formula  symmetry  case  theory  result  experiment
trigonal BaSi2  P-3m1, no. 164  uniaxial [11-20] strain of -2.4%, laterally clamped  r2SCAN+SOC  electronic density of states near the Fermi level (within about 0.2 eV) 0.287 states/eV per atom; mean carrier speed at the Fermi energy 5.780 10⁵ m/s; E(ε) − E(0) 5.950 meV/atom; σ_uniaxial (tensile > 0) -3.203 GPa  -
alpha-CdO4S  Pmn2_1, no. 31  at p = 8 GPa  M06-SX  theoretical smallest valence-to-conduction band gap at the same k-point 6.739 eV  -
K2S2O5  P21/m  -  r²SCAN  atomic volume 17.6 Å³ per atom  volume 17.50 Å³/atom (diffraction)
AgYGaSn  Pmmm  -  WC  theoretical bandgap energy 0.00 eV  -